Q: What does r²SCAN give for GaNaGe2O6 clinopyroxene?
A: The phononic thermal conductivity κ_ph parallel to the crystallographic a axis at room temperature from the BTE at the r2SCAN level is 3.06 W/mK, the lattice contribution to the thermal conductivity along b at room temperature (Boltzmann transport, r2SCAN meta-GGA) is 3.40 W/mK, the lattice thermal conductivity κ_L in the c direction at room temperature from the phonon BTE with the r2SCAN functional is 4.53 W/mK, the phonon mean free path at 50% cumulative lattice thermal conductivity at room temperature (BTE, r2SCAN) is 20.5 nm, the isotopically pure average lattice thermal conductivity at room temperature (r2SCAN, BTE) is 3.73 W/mK and the proportion of heat-carrying phonon scattering due to four-phonon interactions in an r2SCAN BTE calculation at room temperature is 13.9 %.

Q: What does Boltzmann equation in PET-MAD, on a structure that the potential relaxed and DFT didn't give for In2AgAsSe2 (I-4m2) (temperature: 300) (remark: without scattering by electrons)?
A: The orientationally averaged κ_ph at room temperature from the BTE with MLIP force constants is 1.37 W/mK, the lattice thermal conductivity along the most conductive direction at room temperature from the Boltzmann transport equation with a machine-learned potential is 1.64 W/mK, the min. principal κ_L (300 K, BTE, MLIP) is 0.83 W/mK, the κ_ph anisotropy ratio (max/min, 300 K, MLFF + BTE) is 1.97, the direction-averaged LTC in the isotopically pure limit at room temperature (MLP-based phonon BTE) is 1.38 W/mK and the MLIP lattice thermal conductivity in the a direction at room temperature from the phonon BTE is 1.64 W/mK.

Q: What does G0W0 from r2SCAN give for YRh2Si (Fm-3m)?
A: The inelastic lifetime τ of 2 eV electrons in the G0W0 approximation is 7.2 fs, the inelastic mean free path of electrons at 2 eV from one-shot GW is 5.0 nm, the inelastic mean free path of electrons at 5 eV from one-shot GW is 1.4 nm, the quasihole lifetime at 2 eV from one-shot GW is 7.3 fs and the inelastic mean free path (IMFP) of 2 eV holes from G₀W₀ is 2.0 nm.

Task: estimate the Boltzmann equation in the hybrid HSE06 result for barium niobium oxide (Ba5Nb4O15) (P-3m1) (temperature: 300).
Answer: direction-averaged lattice thermal conductivity κ_lat at room temperature from the HSE06 phonon BTE 2.07 W/mK, lowest directional lattice thermal conductivity at room temperature from the Boltzmann transport equation with HSE06 1.55 W/mK, lattice thermal conductivity anisotropy ratio κ_max/κ_min at room temperature (BTE, HSE06) 1.51, average phonon broadening relative to mode frequency at room temperature from the BTE with the HSE06 hybrid functional 3.37 % and relative coherence contribution to the lattice thermal conductivity at room temperature (BTE, HSE06) 26.49 %

Task: estimate the r2SCAN+U result for CaLaFeSnO6 (Pc).
Answer: piezoelectric charge coefficient d_33 along the direction of its maximum 1.6 pC/N, largest e_33 over all crystal orientations 0.21 C/m², max. clamped-film piezoelectric constant e31,f 0.36 C/m², hydrostatic piezoelectric coefficient d_h 0.5 pC/N and maximum shear piezoelectric coefficient 2.6 pC/N

Q: What does r²SCAN give for indium gallium oxide (In2Ga4O9) (P-3c1)?
A: The lattice thermal conductivity κ_L in the c direction at room temperature from the phonon BTE with the r2SCAN functional is 8.69 W/mK, the phonon mean free path at 50% cumulative lattice thermal conductivity at room temperature (BTE, r2SCAN) is 43.7 nm, the isotopically pure average lattice thermal conductivity at room temperature (r2SCAN, BTE) is 7.20 W/mK, the proportion of heat-carrying phonon scattering due to four-phonon interactions in an r2SCAN BTE calculation at room temperature is 6.9 % and the maximum directional lattice thermal conductivity at room temperature from the Boltzmann transport equation with r2SCAN is 8.69 W/mK.

Q: What does HSE give for Ga2AgAsSe2 (I-4m2)?
A: The calculated band gap is 0.84 eV.

Q: What does r²SCAN give for HoMg2Co9 (R-3m) (remark: 4f levels left out)?
A: The calculated band gap is 0.00 eV.

Q: What does r²SCAN give for the A15 IrNb3(210) surface?
A: The specific surface energy is 2.82 J m-2.

Q: What does r²SCAN give for a (001) slab of Ta-Co-Al compound Ta2CoAl8 (P4/mmm) (non-spin-polarized)?
A: The specific surface energy is 1.65 J m-2.

Task: estimate the r2SCANh result for hexagonal DyO3H3.
Answer: volume 8.5 Å^3/atom
Experimentally, it has a volume of 8.74 Å³/atom (diffraction).

Task: estimate the r2SCAN+rVV10 result for a (02-21) slab of magnesium indium sulfide (Mg3In2S6) (R3).
Answer: specific surface energy 0.71 J m-2

Q: What does r²SCAN give for FeSb3O7 (C222_1)?
A: The 1/α at 30.4 nm (TDDFT) is 19.2 nm, the 1/α at 58.4 nm (TDDFT) is 8.8 nm, the reflectivity at 30.4 nm (TDDFT) is 0.63 % and the reflectivity at 58.4 nm (TDDFT) is 11.6 %.

Q: What does r2SCAN+rVV10, for the best-conducting or the mean polarisation give for the Zr-Zn-Al compound Zr2ZnAl3 (R-3m) (remark: above a zero of ε1 at 0.52 eV that is too damped to count)?
A: The lowest plasmon resonance energy (max-conductivity or avg. polarization) is 16.24 eV.

Task: estimate the Boltzmann equation in the hybrid HSE06 result for HgK2SiTe4 (I-42m) (temperature: 300).
Answer: directionally averaged HSE06 κ_L at room temperature 0.50 W/mK, lowest directional lattice thermal conductivity at room temperature from the Boltzmann transport equation with HSE06 0.34 W/mK, lattice thermal conductivity anisotropy ratio κ_max/κ_min at room temperature (BTE, HSE06) 2.67, average phonon broadening relative to mode frequency at room temperature from the BTE with the HSE06 hybrid functional 6.53 % and relative coherence contribution to the lattice thermal conductivity at room temperature (BTE, HSE06) 17.68 %

Q: What does HSE give for zinc arsenide (ZnAs2) (P2_1/c)?
A: The a-axis lattice thermal conductivity at room temperature (BTE, HSE06) is 9.39 W/mK, the κ_L along b at room temperature (BTE, HSE06) is 9.38 W/mK, the lattice thermal conductivity along the c axis at room temperature (BTE, HSE06) is 11.94 W/mK, the mean free path above which phonons carry half of the heat at room temperature (Boltzmann transport, HSE06) is 224.3 nm, the HSE06-BTE average κ_lat at room temperature with no isotope scattering is 10.30 W/mK and the relative contribution of four-phonon processes to the scattering of heat-carrying modes at room temperature, from the Boltzmann transport equation with HSE06 is 7.0 %.

Task: estimate the Boltzmann equation in r2SCAN result for LaYO4 (Cm).
Answer: ratio of coherence conductivity κ_c to total lattice thermal conductivity κ_L at room temperature (BTE with the r2SCAN functional) 2.12 %, max-to-min anisotropy ratio of the phonon thermal conductivity at room temperature from r²SCAN BTE calculations 1.36, r2SCAN BTE phonon thermal conductivity κ_ph in the direction of poorest heat conduction at room temperature 6.93 W/mK, mean ratio of phonon line width to phonon frequency at room temperature (DFT-BTE, r2SCAN) 1.91 % and directionally averaged lattice thermal conductivity κ_L at room temperature from the r2SCAN phonon BTE 8.51 W/mK

Q: What does r2SCAN+rVV10 give for the Ga2Cu2Se3S(11-1) surface (C2)?
A: The specific surface energy is 0.59 J m-2.

Task: estimate the r²SCAN result for HfGeTe3 (Pnma).
Answer: heat of formation -0.59 eV/atom

Q: What does r2SCAN+rVV10 give for CdBeGe2As4 (I-42m) (remark: without scattering by electrons)?
A: The phononic thermal conductivity κ_ph parallel to the crystallographic a axis at room temperature from the BTE at the r2SCAN level is 17.55 W/mK, the lattice contribution to the thermal conductivity along b at room temperature (Boltzmann transport, r2SCAN meta-GGA) is 17.55 W/mK, the lattice thermal conductivity κ_L in the c direction at room temperature from the phonon BTE with the r2SCAN functional is 12.64 W/mK, the isotopically pure average lattice thermal conductivity at room temperature (r2SCAN, BTE) is 16.49 W/mK and the maximum directional lattice thermal conductivity at room temperature from the Boltzmann transport equation with r2SCAN is 17.55 W/mK.

Task: estimate the r²SCAN result for Zr5C3N2 (R-3m).
Answer: net magnetization 0.00 μ_B/atom

Q: What does r²SCAN give for InZr2C MAX phase?
A: The r2SCAN electron-phonon resistivity at room temperature in the lowest-resistivity direction is 11.35 μΩ·cm.

Task: estimate the r²SCAN result for hafnium tantalum nitride (HfTa2N) (P4/nmm).
Answer: elastic shear modulus 82 GPa and modulus of elasticity 220 GPa

Task: estimate the r²SCAN result for Cu2B2Se3S (C2).
Answer: high-frequency dielectric constant 8.61, lowest zone-center optical phonon frequency 78 cm⁻¹ and highest optical phonon frequency for q → 0 including the nonanalytic term 631 cm⁻¹